HISS gives Ta2WB4 in Immm a density of states within about 0.2 eV of the Fermi level of 0.240 states/eV per atom.

hybrid DFT (HSE06) predicts that Ta4Ru3 intermetallic in P6/mmm, no. 191 has a density of states within about 0.2 eV of the Fermi level of 1.043 states/eV per atom.

r2SCAN+SOC predicts that the magnesium gadolinium platinum germanide MgGdPtGe2 in I-4m2, no. 119 has a density of states within about 0.2 eV of the Fermi level of 0.216 states/eV per atom, a largest spin moment on one atom of 6.803 μB and a largest orbital moment on one atom, in size of 0.005 μB.

hybrid DFT (HSE06) predicts that Si4C3Ge in P-43m, no. 215 (biaxial ε∥ = +0.5%, (001) plane) has a density of states within about 0.2 eV of the Fermi level of 0.058 states/eV per atom.

HSE03 predicts that Nb2Co in I4/mcm has a density of states within about 0.2 eV of the Fermi level of 0.688 states/eV per atom.

rVV10 predicts that RuSeF in P3m1, no. 156 has a density of states within about 0.2 eV of the Fermi level of 0.650 states/eV per atom, a mean Fermi velocity of 2.058 10⁵ m/s, a spin polarisation near the Fermi level of -86.20 %, a shear modulus (Hill average) of 20.70 GPa, a Young's modulus (Hill average) of 54.82 GPa and an elastic constant C11 of 97.77 GPa.

mBEEF predicts that ordered W0.25Mo0.75 in Immm, no. 71 (fixed TiMo3 cell) has a density of states within about 0.2 eV of the Fermi level of 0.525 states/eV per atom and a mean Fermi velocity of 7.507 10⁵ m/s.

DFT (LDA) predicts that the nickel indium germanide Ni3In2Ge in P6/mmm, no. 191 (biaxial ε∥ = -2.4%, (11-20) plane) has a density of states within about 0.2 eV of the Fermi level of 0.550 states/eV per atom.

hybrid DFT (HSE06) predicts that rock-salt HfN (uniaxially strained by -2.4% along [111]) has a density of states within about 0.2 eV of the Fermi level of 0.250 states/eV per atom, a mean Fermi velocity of 12.72 10⁵ m/s, an energy relative to the unstrained cell of 6.849 meV/atom and a uniaxial stress, positive in tension of -8.353 GPa.

DFT (PBEsol) predicts that the cerium copper germanide CeCuGe in P6_3/mmc, no. 194 (biaxial ε∥ = +0.8%, (0001) plane) has a density of states within about 0.2 eV of the Fermi level of 2.498 states/eV per atom, a spin polarisation near the Fermi level of 74.22 %, a largest spin moment on one atom of 0.684 μB, an energy relative to the unstrained cell of 0.721 meV/atom and a mean in-plane stress, positive in tension of 0.854 GPa. Measurements on unstrained CeCuGe (P63/mmc) find an ordered moment of 1.11 μB (for Ce, 1.5 K, neutron powder diffraction).

DFT (r2SCAN) gives ordered CuSn0.5Ge0.5Te2 in I-42m, no. 121 a density of states within about 0.2 eV of the Fermi level of 0.257 states/eV per atom.

mBEEF predicts that CoPt3 in C2/m (+2.4% biaxial strain in the (001) plane) has a density of states within about 0.2 eV of the Fermi level of 1.020 states/eV per atom, a mean Fermi velocity of 3.519 10⁵ m/s, a spin polarisation near the Fermi level of -28.13 % and a largest spin moment on one atom of 2.228 μB. When unstrained CoPt3 (L1_2 ordered, Pm-3m) is measured, the ordered moment is 1.64 μB (for Co, bulk, chemically ordered, polarized neutron scattering).

DFT (r2SCAN) predicts that the vanadium niobium phosphide VNbP2 in Pmc2_1, no. 26 has a density of states within about 0.2 eV of the Fermi level of 0.486 states/eV per atom.

DFT (LDA) gives SrAu2AgGe in Imm2 a density of states within about 0.2 eV of the Fermi level of 0.435 states/eV per atom.

BEEF-vdW predicts that Al3GaN3P in P3m1, no. 156 has a density of states within about 0.2 eV of the Fermi level of 0.153 states/eV per atom.

SOGGA predicts that In4GaP4Bi in Imm2, no. 44 has a density of states within about 0.2 eV of the Fermi level of 0.079 states/eV per atom.

BLYP gives BaPtCu intermetallic in P-6m2, no. 187 a density of states within about 0.2 eV of the Fermi level of 0.366 states/eV per atom and a mean Fermi velocity of 6.496 10⁵ m/s.

DFT (r2SCAN) predicts that MnP-type WP (biaxial ε∥ = +3%, (001) plane) has a density of states within about 0.2 eV of the Fermi level of 0.431 states/eV per atom, an energy relative to the unstrained cell of 24.35 meV/atom and a mean in-plane stress, positive in tension of 8.349 GPa.

WC predicts that Ca2Ir intermetallic in Fm-3m, no. 225 has a density of states within about 0.2 eV of the Fermi level of 0.806 states/eV per atom and a mean Fermi velocity of 3.851 10⁵ m/s.

hybrid DFT (HSE06) predicts that Ir2PdGa3 intermetallic in P4/mmm, no. 123 ([100]–[001] shear strain: +1.5%) has a density of states within about 0.2 eV of the Fermi level of 0.199 states/eV per atom, an energy relative to the unstrained cell of 0.709 meV/atom and a shear stress of 0.981 GPa.

hybrid DFT (HSE06) gives the tin carbide Sn3C in R-3m, no. 166 a density of states within about 0.2 eV of the Fermi level of 0.331 states/eV per atom.

DFT (LDA) predicts that Nb2Ta3CN4 in P3m1, no. 156 has a density of states within about 0.2 eV of the Fermi level of 0.293 states/eV per atom.

hybrid DFT (HSE06) gives Pd4PtAg4 in I4/mmm (+2% uniaxial strain along [001], other dimensions held) a density of states within about 0.2 eV of the Fermi level of 0.364 states/eV per atom, an energy relative to the unstrained cell of 3.405 meV/atom and a uniaxial stress, positive in tension of 3.164 GPa.

WC predicts that the magnesium vanadium germanide MgVGe in P4/nmm, no. 129 has a density of states within about 0.2 eV of the Fermi level of 0.548 states/eV per atom.